First-principles data

We ran DFT (r2SCAN) on Ti2CuAl (space group P21/m) (-1.2% uniaxial strain along [100]) and found that its longest Cu–neighbour distance in the first coordination sphere is 2.971 Å and its average Poisson strain is 0.354 %.
When Bi2S2Te (space group I4/mmm) is calculated with DFT (r2SCAN), the atomic volume is 27.9 A^3/atom.
We ran DFT (PBEsol) on HfSiO4 (space group F-43m) (+2.4% uniaxial strain along [110]) and found that its strain energy per atom is 2.634 meV atom⁻¹ and its uniaxial stress σ (positive in tension) is 1.567 GPa.
When β-PbO (+0.8% uniaxial strain along [001]) is calculated with r²SCAN+D3(BJ), the atomic volume is 19.4 A^3/atom. Measurements on unstrained PbO (Pbcm) find a volume of 19.22 Å³/atom (diffraction).
We ran DFT (r2SCAN) on ZrMg2Ga (space group I4/mmm) and found that its atomic volume is 20.5 A^3/atom.
When Ti2Cr2N3 (space group I4/mmm) (+2.25% shear strain between [110] and [001]) is calculated with PBEsol+DMFT, the calculated energy band gap is 0.00 eV.
We ran PET-OMat-S+D3(BJ) (machine-learned potential) on LiHg2AlSe4 (space group I-4) and found that its ΔEf is -0.61 eV/atom.
When ordered Ba2.5Sr0.5Ti2O7 (space group Amm2) (at 1.5 GPa) is calculated with hybrid DFT (HSE06), the calculated direct gap Eg,dir is 3.403 eV.